First-principles data

DFT-PBEsol predicts that cubic Cl6 K2 W1 in Fm-3m, #225 ((001)-plane biaxial strain: +1%) has a density of states N(E) averaged over approximately E_F ± 0.2 eV of 1.122 states/eV per atom. DFT-PBEsol gives hexagonal S1 Zn1 in P63mc, #186 a lattice parameter a of 3.788 Å, a c-axis lattice parameter of 49.51 Å, a density ρ of 4.209 g/cm^3, an average nearest-neighbour interatomic distance of 2.320 Å, a smallest first-neighbour distance of zinc of 2.319 Å and a longest center-to-vertex distance in the Zn coordination polyhedron of 2.324 Å. As measured, it has a = 3.82, c = 50.08 Å (16-layer polytype, diffraction). As measured, S1 Zn1 (wurtzite, P63mc) has a density of 4.0859 g/cm³ (298 K, X-ray diffraction). DFT-PBE predicts that 24R-SiC in R3m, #160 (-1.2% [1-100] uniaxial strain) has a calculated E_g of 1.6 eV. Measurements on unstrained SiC (24R, R3m) find a band gap of 2.73 eV (indirect, exciton energy gap, free-exciton binding energy not added, low temperature, optical absorption and luminescence). PET-OMat-S (machine-learned potential) predicts that cubic F1 N1 Zr1 in F-43m, #216 has a mean atomic volume of 12 Å^3/atom.